First-principles data

BaPbCl4 (P4/mmm) by r2SCAN+rVV10 => atomic volume 30.1 Å³ per atom
Na4LiCe3Se8 (R-3m) by r2SCAN+rVV10 => atomic volume 25.7 Å³ per atom
NaMgCuH4 (P21/m) by DFT (r2SCAN) => atomic volume 10.8 Å³ per atom
TiIrAl (P-62m) by DFT (r2SCAN) => atomic volume 15.1 Å³ per atom
Li2SnGeSe4 (Cm) by r2SCAN+rVV10 => atomic volume 24.2 Å³ per atom
La6ScSe8 (Fm-3m) by r2SCAN+rVV10 => atomic volume 29.1 Å³ per atom
LaMn2Si2B (P4/mmm) by DFT (r2SCAN) => atomic volume 15.7 Å³ per atom
RaIr2O6 (P-31m) by DFT (r2SCAN) => atomic volume 15.7 Å³ per atom
mercury (Hg) (R-3m) by DFT (r2SCAN) => atomic volume 27.0 Å³ per atom [expt.: volume = 23.35 Å³/atom (diffraction)]
BaCuO2 (C2/m) by r2SCAN+U => atomic volume 22.0 Å³ per atom
ZnNiMnF6 (P-31c) by r2SCAN+U => atomic volume 11.8 Å³ per atom
Ba5Sn2As (I4/mcm) by DFT (r2SCAN) => atomic volume 41.0 Å³ per atom
Fe4RuIr3 (I4/mmm) by DFT (r2SCAN) => atomic volume 13.2 Å³ per atom
CeMn2GaO6 (R3) by r2SCAN+U => atomic volume 11.4 Å³ per atom
CoTe2I (P-1) by r2SCAN+rVV10 => atomic volume 26.1 Å³ per atom
TiP2S6 (Fdd2) by DFT (r2SCAN) => atomic volume 26.4 Å³ per atom [expt.: volume = 24.13 Å³/atom (diffraction)]